* Ag13Cd3 (Amm2): r²SCAN+D4 bandwidth of hyperbolic dispersion 0.00 eV, C* 21, color coordinate L* 98, redness (a*) -8, b* 20, smallest principal value of ħω_p 8.26 eV
* ZnInPS (R3m): r2SCAN meta-GGA ρ 4.40 g/cc, energy above the convex hull of competing phases 67 meV per atom, crystal binding energy relative to isolated atoms 3.17 eV per atom
* L21 Co2FeGa: r2SCAN meta-GGA total magnetic moment per atom 1.29 μB/atom; vs expt.: saturation moment per atom 1.292 μB
* (017) InGaTe surface (Imma): r2SCAN meta-GGA (remark: perhaps lowered by a distortion) surface formation energy 0.27 J m-2
* (100) AgSbS surface (Pnma): r2SCAN meta-GGA surface formation energy 0.28 J m-2
* rock salt barium oxide: the Bethe-Salpeter equation (on r²SCAN's bands, from G0W0's gap) computed optical gap (first bright exciton, based on the G₀W₀ band gap) 3.66 eV
* La4Ga6O15 (Ima2): r2SCAN meta-GGA average sound velocity v_m 3.26 km s⁻¹, maximum sound velocity over all directions 6.14 km s⁻¹, minimum acoustic velocity v_min over all propagation directions 2.49 km s⁻¹, polycrystalline specific acoustic impedance ρv_L 34.3 MRayl, κ_min (Cahill, 300 K) 0.99 W m⁻¹ K⁻¹
* La4P2Cl3 (P-3m1): anisotropic Eliashberg theory in r²SCAN T_c (anisotropic Eliashberg, r2SCAN, any SOC correction included) 1.2 K
* NaTi8O13 (R-3), (12-32) surface: r2SCAN meta-GGA (remark: perhaps lowered by a distortion) surface formation energy 1.02 J m-2
* ZnInAlS4 (I-4): HSE06 hybrid DFT computed E_g (direct) 3.34 eV
* ScSbS3 (Pnma), temperature: 300: r²SCAN+rVV10 phonon thermal conductivity along the c axis at room temperature from r2SCAN Boltzmann transport calculations 1.10 W m⁻¹ K⁻¹
* Ni3In4 (C2/m): r2SCAN meta-GGA spin polarization P of the electric current (P < 0 for minority spin) 0.00 %, lowest intraband plasma frequency over all polarization directions 4.64 eV, largest principal plasma frequency 6.31 eV, ρλ figure of merit 11.3 10⁻¹⁶ Ω m², best-axis resistivity scaling figure of merit ρ_0 × λ 8.8 10⁻¹⁶ Ω m², worst-axis ρλ product 14.5 10⁻¹⁶ Ω m²
* copper(II) tantalate (CuTa2O6) (P42/mnm): r²SCAN+U with the gap of HSE06, with independent particles extinction coefficient k of the film at 365 nm 0.04, thin-film refractive index (n) at λ = 365 nm 2.47
* LiTi2S4 (C2/m): r²SCAN+rVV10 a-axis plasma frequency 1.81 eV, unscreened plasma frequency along b 3.74 eV, plasma frequency ω_p along c 3.43 eV, largest principal plasma frequency 3.74 eV
* LiNi4O5 (I4/m): r²SCAN, for the best-conducting or the mean polarisation ħω_p of the lowest plasmon (most conductive polarisation or polarisation average) 1.77 eV
* NiSb2O6 (P42/mnm): Boltzmann equation in r²SCAN+U relative contribution of phonon coherences to the lattice thermal conductivity at room temperature (BTE, r2SCAN+U) 1.00 %, average phonon linewidth-to-frequency ratio at room temperature from the Boltzmann transport equation with r2SCAN+U 0.80 %
* PdTeI (P42/mmc): r²SCAN+rVV10 elastic shear modulus 18 GPa, Young's modulus of elasticity 45 GPa
* La2Rh5Cu5 (Cmmm): r2SCAN meta-GGA computed bandgap 0.00 eV
* CaMgS2 (R-3m): phonons at Γ and the response to a field (r²SCAN) static relative permittivity supplied to AMSET 12.7, effective polar optical phonon energy 47 meV
* FePt2 (I4/mmm): r2SCAN meta-GGA E_p,mid/E_p,max of the three principal plasma energies 1, α_sol (flat surface) 30 %, visible light transmittance of a film 10 nm thick 17 %, plasmonic FOM (−Re ε/Im ε) at 800 nm 0.209, power reflection coefficient at 800 nm 69 %, reflectivity difference ΔR between polarisations at λ = 800 nm 10 points
* Ra2MgO3 (Immm): r²SCAN, of the electrons alone, at long wavelengths refractive index anisotropy (Δn) 0.117, optical index n 2.020
* SnW2O8 (P2/c): HSE06 hybrid DFT HSE06 lattice thermal conductivity in the a direction at room temperature from the phonon BTE 9.86 W m⁻¹ K⁻¹, b-axis lattice thermal conductivity at room temperature (HSE06, phonon BTE) 7.66 W m⁻¹ K⁻¹, lattice part of the thermal conductivity parallel to c at room temperature (Boltzmann transport theory, HSE06 hybrid DFT) 10.22 W m⁻¹ K⁻¹, MFP below which phonons contribute 50% of κ_lat at room temperature (HSE06, BTE) 95.0 nm, average isotopically pure lattice thermal conductivity at room temperature (BTE, HSE06) 8.95 W m⁻¹ K⁻¹, relative contribution of four-phonon processes to the scattering of heat-carrying modes at room temperature, from the Boltzmann transport equation with HSE06 3.7 %
* FeRh (R-3m): r2SCAN meta-GGA bulk modulus 214 GPa
* Ca5B3N6 (Im-3m), (100) surface: r²SCAN+rVV10 E_vac − E_F 3.22 eV
* HgCdTeS (R3m): r²SCAN+rVV10 elastic shear modulus 13 GPa, Young's modulus of elasticity 37 GPa
* CuNbO3 (C2/m): HSE06 hybrid DFT highest zone-centre vibrational wavenumber from HSE06, excluding the LO shift 926 cm⁻¹, maximum IR mode intensity calculated with HSE06 1314 km/mol per formula unit, volume-normalized sum of all IR mode intensities calculated with HSE06 97.46 km/mol per Å³, relative contribution of the most intense peak to the total infrared intensity at the HSE06 level 19 %, wavenumber of the most intense infrared band calculated with HSE06 777 cm⁻¹
* B2 HfRu: r2SCAN meta-GGA r2SCAN resistivity of a square wire of width 8 nm at room temperature 36.8 uOhm cm
* Mg3Al2Se6 (R-3m), (0001) surface: r²SCAN+rVV10 surface formation energy 0.12 J m-2
* Ti8O13 (R-3): r²SCAN+U+rVV10 bulk modulus 164 GPa
* Bi5O2S5 (C2/m), (10-1) surface: r2SCAN meta-GGA surface formation energy 0.19 J m-2
* BaIn2 (Imma): DFT (PBEsol) 300 K nanowire resistivity for a square cross section 8 nm on a side 53.3 uOhm cm
* InGaSnO5 (P2/m): r2SCAN meta-GGA lattice thermal conductivity along the a axis at room temperature from the Boltzmann transport equation with r2SCAN 9.36 W m⁻¹ K⁻¹, b-axis lattice thermal conductivity at room temperature from the Boltzmann transport equation with r2SCAN 24.30 W m⁻¹ K⁻¹, phonon thermal conductivity along the c axis at room temperature from r2SCAN Boltzmann transport calculations 7.88 W m⁻¹ K⁻¹, Λ at κ_cum/κ_L = 0.5 (r2SCAN phonon BTE, 300 K) 92.5 nm, Tr(κ_L)/3 of the isotopically pure material at room temperature (BTE, r2SCAN functional) 14.17 W m⁻¹ K⁻¹, proportion of heat-carrying phonon scattering due to four-phonon interactions in an r2SCAN BTE calculation at room temperature 5.2 %